Simulation summary

| Compound | Space group | Theory | Result | expt. |
|---|---|---|---|---|
| ZnBe3Se4 | Cm | r²SCAN+rVV10 | shear modulus G 47 GPa; Young's modulus of elasticity 118 GPa | - |
| CuAlO(OH)2 | P21 | r²SCAN+D4 | mass density 4.11 g/cc; E_hull (compound itself excluded from the hull) 122 meV per atom | - |
| ZrSe2 | Fd-3m | HSE06 | calculated band-gap energy 0.66 eV | ZrSe2 (P-3m1): band gap 1.18 eV |
| Li2PaCl6 | P-31c | r²SCAN+rVV10 | atomic volume 23.7 Å^3/atom | - |
| SbAsS3 (1 0 2) | Pnma | r²SCAN+rVV10 | γ_surf 0.26 J m⁻² | - |
| Hg3Te2F2 | I213 | HSE06 | calculated band-gap energy 2.66 eV | - |
| CsNb16Si4Te16 | I4/m | r²SCAN+rVV10 | atomic volume 28.3 Å^3/atom | - |
| Mo2AuN | P-3m1 | r2SCAN | atomic volume 13.3 Å^3/atom | - |
| ordered Hf0.5Ti0.5Ru | Fm-3m | r2SCAN | formation energy per atom -0.82 eV atom⁻¹ | - |
| Sr2Ag2SeSF2 | P4mm | r²SCAN+rVV10 | mass density 5.86 g/cc; E_hull (compound itself excluded from the hull) 1 meV per atom; atomisation energy per atom 4.51 eV atom⁻¹ | - |
| FeB7As8O32 | I-4 | r²SCAN+U | atomic volume 11.9 Å^3/atom | - |
| Pb3O4 | P42/mbc | r2SCAN | mass density 8.64 g/cc; E_hull (compound itself excluded from the hull) -25 meV per atom; atomisation energy per atom 3.97 eV atom⁻¹ | density 9.1 g/cm³ (minium, given as specific gravity), cohesive energy 3.3927 eV per atom (tetragonal, 0 K) |